Task: estimate the r²SCAN+rVV10 result for cubic TiNiBi (F-43m).
Answer: volume 18 Å³/atom

Q: What does r2SCAN give for La2Rh2Ga (P4/mbm)?
A: The volume is 22 Å³/atom.

When NdZn2 (Imma) is measured, the volume is 21.44 Å³/atom (diffraction).
Q: What does r2SCAN give for orthorhombic NdZn2 (Imma)?
A: The volume is 21 Å³/atom.

Q: What does r²SCAN+rVV10 give for monoclinic SrAlSiN3 (Cc)?
A: The volume is 12 Å³/atom.

Q: What does r2SCAN give for tetragonal CeNiSi (I41md)?
A: The volume is 19 Å³/atom.

In experiments on Cs2Cd3Te4 (Ibam), the volume is 37.08 Å³/atom (diffraction).
Task: estimate the r2SCAN result for orthorhombic Cs2Cd3Te4 (Ibam).
Answer: volume 39 Å³/atom

Task: estimate the r2SCAN result for hexagonal CaAcSi (P63/mmc).
Answer: volume 30 Å³/atom

Task: estimate the r²SCAN+rVV10 result for defect chalcopyrite cadmium indium selenide.
Answer: volume 29 Å³/atom

Q: What does r2SCAN give for rhombohedral Cs2Pd3Hg4Tl (R-3m)?
A: The volume is 30 Å³/atom.

Task: estimate the r²SCAN+rVV10 result for triclinic Cs3S5 (P1).
Answer: volume 34 Å³/atom

Q: What does BEEF-vdW give for KNa2Sc2O4F (R-3m)?
A: The volume is 13 Å³/atom.

Task: estimate the r2SCAN result for tetragonal ZrPd (P4/nmm).
Answer: volume 19 Å³/atom

Task: estimate the r2SCAN result for tetragonal Ba2CuO4 (I4/mmm).
Answer: volume 15 Å³/atom

Task: estimate the r2SCAN result for triclinic Na4Mg3Sb2O10 (P1).
Answer: volume 12 Å³/atom

Experimentally, ZrOS (P213) has a volume of 15.40 Å³/atom (diffraction).
Q: What does r2SCAN give for ZrOS (P213)?
A: The volume is 16 Å³/atom.

Task: estimate the r2SCAN result for PtGaAl (F-43m).
Answer: volume 17 Å³/atom